First-principles data

Task: estimate the DFT-PBEsol result for Sc6FeZn5 (Immm).
Answer: mean atomic volume 17.4 A^3/atom

Task: estimate the DFT-r2SCAN result for Ag7Zn3 (C2/m).
Answer: mean atomic volume 16.3 A^3/atom

Q: What does DFT-PBEsol give for Ca3Ti2O7 (Imm2)?
A: The mean atomic volume is 12.0 A^3/atom.

Task: estimate the DFT-PBEsol result for ZrPd2Ge3 (I4/mmm).
Answer: mean atomic volume 17.3 A^3/atom

Task: estimate the PET-OMat-S (machine-learned potential) result for ordered InTe0.5S0.5 (Ima2) (-1.2% (001) biaxial strain).
Answer: mean atomic volume 30.2 A^3/atom

Task: estimate the DFT-r2SCAN result for CaFe2Si2 (I4/mmm) (2 GPa).
Answer: mean atomic volume 15.4 A^3/atom

As measured, unstrained CoPt (P4/mmm) has a volume of 13.34 Å³/atom (diffraction).
Q: What does DFT-r2SCAN give for L10 CoPt (-0.5% uniaxial strain parallel to [001])?
A: The mean atomic volume is 13.3 A^3/atom.

Q: What does PET-OMat-S (machine-learned potential) give for Ag2HgSnSTe3 (Cm) (-0.8% biaxial strain in the (010) plane)?
A: The mean atomic volume is 32.0 A^3/atom.

Task: estimate the PET-OMAD-S+D3(BJ) (machine-learned potential) result for ordered Ba0.5Ca0.5Se0.5Te0.5 (Cm).
Answer: mean atomic volume 31.7 A^3/atom

Q: What does EAM (force field) give for ZrCo2Al (Fm-3m)?
A: The mean atomic volume is 14.9 A^3/atom.

Q: What does DFT-PBEsol give for CrZn (P4/nmm) (spins 90° spiral)?
A: The mean atomic volume is 12.5 A^3/atom.

Task: estimate the SevenNet-0 (machine-learned potential) result for Fe7Pt (P4/mmm).
Answer: mean atomic volume 12.4 A^3/atom